cubic SnBaO3 | r2SCAN+rVV10 | lattice thermal conductivity along a at 300 K by the Boltzmann equation in r2SCAN 9.09 W/(m K) | lattice thermal conductivity along b at 300 K by the Boltzmann equation in r2SCAN 9.09 W/(m K) | lattice thermal conductivity along c at 300 K by the Boltzmann equation in r2SCAN 9.09 W/(m K) | free path beyond which half of the heat is carried at 300 K by the Boltzmann equation in r2SCAN 16.2 nm | mean lattice thermal conductivity with one isotope of each element at 300 K by the Boltzmann equation in r2SCAN 9.20 W/(m K) | share of the heat-carrying phonons' scattering that is by four-phonon collisions at 300 K by the Boltzmann equation in r2SCAN 11.0 %; vs lab value: thermal conductivity 13.2 W/(m K) (single crystal, 300 K, 3-omega), thermal conductivity 9.7 W/(m K) (polycrystal, 95% dense, 295 K, from thermal diffusivity and heat capacity)
Co9Ge4H2 (Fmm2) | DFT-r2SCAN | energy of formation 0.14 eV/atom
Ca2SBr2 (P-3m1) | HSE06+D3 | energy of formation -2.34 eV/atom
Tb4Se5 (I4/m) | DFT-r2SCAN (remark: 4f moments left out) | net moment 0.00 μB/atom